Calculated properties

We ran rev-vdW-DF2 on Ta4WVC6 (space group P3m1) (-1.2% biaxial strain in the (0001) plane) and found that its density of states within about 0.4 eV of the Fermi level is 0.365 states/eV per atom, its energy relative to the unstrained cell is 6.255 meV/atom and its mean in-plane stress, positive in tension is -7.879 GPa.
We ran PBEsol on tetragonal Sr3NbHf2O9 (space group P4/mmm, no. 123) (remark: doubtful: it includes the strain energy of another functional's geometry) and found that its energy of formation is -3.21 eV per atom.
We ran PBEsol on tetragonal ordered Zn2Sn0.5Si0.5O4 (space group I-4, no. 82) (on the lattice of Zn4GeSiO8) (remark: doubtful) and found that its hole mass (harmonic mean over directions) is 4.227 m_e.
When cubic Ba2NaOsO6 (space group Fm-3m, no. 225) is calculated with PBEsol (remark: doubtful), the volume is 13.9 Å³ per atom. When it is measured, the volume is 14.23 Å³/atom (diffraction).
When orthorhombic WTi2VO8 (space group C222, no. 21) is calculated with SevenNet-0 (machine-learned potential) (remark: doubtful: it relaxed to a cell whose proportions differ from the given one's by over 8%), the volume is 12.3 Å³ per atom.
We ran MACE-MPA-0 (machine-learned potential) on orthorhombic ZrNbC2 (space group Pmmn, no. 59) and found that its bulk modulus is 297 GPa.
We ran PBE+D3(BJ) on Ti4S2Se3Te3 (space group P3m1) and found that its density of states within about 0.4 eV of the Fermi level is 0.437 states/eV per atom.
We ran PBE on Heusler Ni2MgIn and found that its bulk modulus is 105 GPa.